When ordered AlP$_{0.5}$As$_{0.5}$ [No. 166] is calculated with PBEsol (remark: without LO-TO splitting), the highest optical phonon frequency at Γ is 325 cm-1.

Experiment gives TiSi2 (Fddd) a volume of 14.14 Å³/atom (diffraction). When TiSi$_{2}$ (titanium disilicide) [No. 225] is calculated with PET-OMat-S (machine-learned potential), the atomic volume is 17.4 Å³ per atom.

In experiments on InS (Pnnm), the volume is 23.29 Å³/atom (diffraction). When InS (indium monosulfide) [No. 225] is calculated with LDA, the atomic volume is 21.2 Å³ per atom.

In experiments on Sb (amorphous), the band gap is 0.1 eV. When simple cubic antimony is calculated with r²SCAN+D4, the calculated E$_{g}$ is 0.00 eV.

When As$_{2}$Ge$_{2}$Te$_{5}$ [No. 164] (+1% uniaxial strain along [11-20]) is calculated with rev-vdW-DF2 (remark: doubtful: the gap is so narrow that the bands may be inverted), the hole effective mass m$_{h}$* harmonically averaged over directions is 0.064 m_e.

When Ge$_{3}$SiSn$_{2}$ [No. 44] (+0.5% biaxial strain in the (001) plane) is calculated with PBEsol, the a-axis length is 4.192 Å, the unit-cell parameter b is 4.212 Å, the c-axis lattice parameter is 17.78 Å, the crystal density is 5.112 g/cc, the average nearest-neighbor distance is 2.526 Å and the shortest Ge–X distance (X in the first shell) is 2.468 Å.

We ran PBEsol on Ge3Si [P3m1] (-1% uniaxial strain along [0001]) and found that its lowest optical-branch frequency at the BZ center (negative for an imaginary mode) is 50.72 cm-1.

When C$_{3}$Li$_{2}$Sn$_{2}$ [No. 160] (+1.6% biaxial strain in the (0001) plane) is calculated with PET-OMAD-S (machine-learned potential), the strain energy per atom is 4.571 meV per atom and the average in-plane stress (tensile positive) is 3.237 GPa.

When PbGeSeS3 [P1] is calculated with PBE (remark: doubtful), the m$_{e}$* is 0.34 m_e.

When ordered Sn$_{1.5}$Si$_{0.5}$C [No. 156] (+2.4% biaxial strain in the (0001) plane, other dimensions held) is calculated with r2SCAN, the calculated E$_{g}$ is 0.00 eV.

When Cu2MgHfSe4 [P-3m1] is calculated with PBEsol, the density of states within about 0.2 eV of the Fermi energy is 0.453 states/eV per atom.

We ran LDA on Pt3S2Se4 [Cm] (+1% uniaxial strain along [001]) and found that its a-axis length is 11.31 Å, its unit-cell parameter b is 3.665 Å, its c-axis lattice parameter is 7.980 Å, its crystal density is 9.699 g/cc, its average nearest-neighbor distance is 2.438 Å and its shortest S–X distance (X in the first shell) is 2.395 Å.

When PtS$_{7}$SeSn$_{3}$ [No. 160] (-0.5% uniaxial strain along [0001]) is calculated with PBE, the m$_{e}$* is 0.55 m_e.

When BiInN$_{4}$Sc$_{2}$ [No. 123] is calculated with PBEsol, the elastic stiffness c33 is 292.5 GPa and the elastic stiffness c44 is 84.15 GPa.

We ran WC on ordered In$_{0.5}$Ga$_{0.5}$Sb [No. 156] (-2% biaxial strain in the (0001) plane) and found that its atomic volume is 31.2 Å³ per atom.

We ran PBEsol on O$_{2}$PbSeZr [No. 123] and found that its a-axis length is 4.138 Å, its c-axis lattice parameter is 5.426 Å, its crystal density is 7.317 g/cc, its average nearest-neighbor distance is 2.369 Å, its shortest Pb–X distance (X in the first shell) is 2.926 Å and its largest Pb–ligand distance in the first coordination shell is 2.926 Å.